Calculations on Au3ScCl6 (P-31c) with r²SCAN+rVV10 yield a volume per atom of 24 Å³ per atom.
Calculations on MgSc3O4 (Pm-3m) with r2SCAN yield a volume per atom of 11 Å³ per atom.
With r²SCAN+D3, we obtain for dicalcium nitride hydride (I41/amd) a volume per atom of 15 Å³ per atom. Experimentally, Ca2NH (Fd-3m) has a volume of 16.28 Å³/atom (293 K, diffraction).
With r2SCAN, we obtain for LiGaTeS (Cc) a volume per atom of 25 Å³ per atom.
With r²SCAN+D4, we obtain for Li5I2Br3 (Cmc21) a volume per atom of 28 Å³ per atom.
Calculations on LuPd2Au (I-4m2) with PBEsol yield a volume per atom of 17 Å³ per atom.
Calculations on TbCoN2 (P4/mmm) with r2SCAN yield a volume per atom of 12 Å³ per atom.
Calculations on CaAl2Te4 (R-3m) with r²SCAN+rVV10 yield a volume per atom of 33 Å³ per atom.